{"compound": "K2HfWO6", "space_group": "Fm-3m", "method": "HSE", "formation energy [eV/atom]": -2.63}
{"compound": "WC-type ZrS", "space_group": "P-6m2, hexagonal", "system": "-2% equibiaxial strain in (10-10)", "method": "PET-OMAD-S (machine-learned potential)", "volume [Å³/atom]": 16.8, "measured": "unstrained ZrS (P4/nmm): volume = 19.88 Å³/atom (diffraction)"}
{"compound": "Co7Mn", "space_group": "P4/mmm, tetragonal", "method": "r²SCAN", "remark": "doubtful", "formation energy [eV/atom]": 0.04}
{"compound": "Al2CuTi3", "space_group": "P4/mmm, tetragonal", "method": "DFT-LDA", "volume [Å³/atom]": 14.6}
{"compound": "InZnMoF6", "space_group": "P312, trigonal", "method": "PET-OMat-S (machine-learned potential)", "bulk modulus [GPa]": 32}
{"compound": "InNb2", "space_group": "I4/mmm, tetragonal", "method": "r²SCAN", "lowest optical phonon at the zone centre (negative if imaginary) [cm⁻¹]": 154.0}
{"compound": "SnGeSiO6", "space_group": "P312", "method": "r²SCAN+D3(BJ)-ATM", "formation energy [eV/atom]": -2.22}
{"compound": "TiHf4", "space_group": "R-3m", "system": "on the lattice of TiTa4", "method": "GGA-PBEsol", "density of states within about 0.2 eV of the Fermi level [states/eV per atom]": 1.500, "Drude plasma energy (mean over directions) [eV]": 6.174, "Drude plasma energy (in the basal plane) [eV]": 6.247, "Drude plasma energy (along c) [eV]": 6.026, "resistivity times mean free path, ρλ (mean over directions) [10⁻¹⁶ Ω m²]": 5.641, "resistivity times mean free path, ρλ (in the basal plane) [10⁻¹⁶ Ω m²]": 5.472}
{"compound": "Al5P3As2", "space_group": "I-4m2, tetragonal", "method": "GFN1-xTB (tight binding)", "remark": "without LO-TO splitting", "highest zone-center phonon frequency [cm-1]": 425}
{"compound": "Zr3TaCN3", "space_group": "Pmm2, orthorhombic", "method": "MS1", "volume [Å³/atom]": 11.9}
{"compound": "Ag3La2Si", "space_group": "Pmm2, orthorhombic", "method": "GGA-PBEsol", "lowest optical phonon at the zone centre (negative if imaginary) [cm⁻¹]": 58.61}
{"compound": "AlAgSe2", "space_group": "P3m1, trigonal", "system": "+0.75% [1-100] uniaxial strain", "method": "r²SCAN", "energy relative to the unstrained cell [meV/atom]": 0.297, "uniaxial stress, positive in tension [GPa]": 0.592}
{"compound": "Au2BaP4", "space_group": "Fddd, orthorhombic", "system": "+1% equibiaxial strain in (010)", "method": "GGA-PBEsol", "lowest optical phonon at the zone centre (negative if imaginary) [cm⁻¹]": 11.71}
{"compound": "NiAs-type BeTe", "method": "vdW-DF-cx", "density of states within about 0.2 eV of the Fermi level [states/eV per atom]": 0.167, "mean Fermi velocity [10⁵ m/s]": 5.345, "energy relative to the zinc blende structure [meV/atom]": 419.5}
{"compound": "Cu2ZnPbS2Se2", "space_group": "Fmm2", "method": "r²SCAN", "formation energy [eV/atom]": -0.45}
{"compound": "RuGe2", "space_group": "C2/m, monoclinic", "system": "-1% [100] uniaxial strain", "method": "r²SCAN+rVV10", "theoretical band gap [eV]": 0.00}
{"compound": "ZrO2", "space_group": "R-3m", "method": "r²SCAN+D3(BJ)", "lowest optical phonon at the zone centre (negative if imaginary) [cm⁻¹]": 118.5}
{"compound": "ZnHg4SSe4", "space_group": "R3m, rhombohedral", "method": "r²SCAN", "remark": "without LO-TO splitting", "highest zone-center phonon frequency [cm-1]": 258}
{"compound": "Mg2AsN3", "space_group": "Cmc2_1, orthorhombic", "method": "r²SCAN+SOC", "remark": "doubtful: it includes the strain energy of another functional's geometry", "formation energy [eV/atom]": -0.66}
{"compound": "LiAg2BiCl6", "space_group": "R3", "method": "r²SCAN+D4", "volume [Å³/atom]": 24.0}
{"compound": "4H(a)-TaSe2", "system": "-1% equibiaxial strain in (0001)", "method": "HSE06+D3(BJ)", "density of states within about 0.4 eV of the Fermi level [states/eV per atom]": 0.538, "energy relative to the unstrained cell [meV/atom]": 3.073, "mean in-plane stress, positive in tension [GPa]": -2.482}
{"compound": "CaCl2-type RuO2", "method": "HSE", "formation energy [eV/atom]": -0.98, "measured": "RuO2 (P42/mnm): formation enthalpy = -72 kcal/mol (298 K)"}
{"compound": "Mo3Ru", "space_group": "Immm", "method": "GGA-PBEsol", "volume [Å³/atom]": 14.9}
{"compound": "Sc2PBi", "space_group": "P6_3/mmc, hexagonal", "system": "under 0.5 GPa", "method": "r²SCAN", "change in volume [%]": -0.622}
{"compound": "Si2CGe", "space_group": "P-4m2, tetragonal", "system": "ε = -1.5% along [100], all other strain components zero", "method": "r²SCAN+SOC", "density of states within about 0.2 eV of the Fermi level [states/eV per atom]": 0.054}
{"compound": "AlGa4As3N2", "space_group": "C2, monoclinic", "system": "under 4 GPa", "method": "HISS", "lowest optical phonon at the zone centre (negative if imaginary) [cm⁻¹]": 117.5}
{"compound": "rock-salt SrO", "space_group": "Fm-3m", "system": "+0.5% uniaxial strain along [110]", "method": "mBJ", "theoretical smallest direct gap [eV]": 4.989, "measured": "SrO (Fm-3m): smallest direct gap = 5.79 eV (at X, at an unstated temperature, by optical measurements, on a single crystal)"}
{"compound": "FeB-type TiB", "method": "PET-OMAD-S (machine-learned potential)", "volume [Å³/atom]": 10.4, "measured": "volume = 10.67 Å³/atom (diffraction)"}
{"compound": "Pd2Ta", "space_group": "C2/m, monoclinic", "method": "revTPSS", "theoretical band gap [eV]": 0.00}
{"compound": "BaHBrCl", "space_group": "Pm, monoclinic", "system": "under 2 GPa", "method": "r²SCAN", "lowest optical phonon at the zone centre (negative if imaginary) [cm⁻¹]": 50.29}
{"compound": "Ag2BaAs2", "space_group": "I4/mmm, tetragonal", "method": "WC", "theoretical band gap [eV]": 0.00}
{"compound": "Li2Lu2STe3", "space_group": "C2", "method": "HSE", "remark": "doubtful", "hole mass (harmonic mean over directions) [m_e]": 1.649}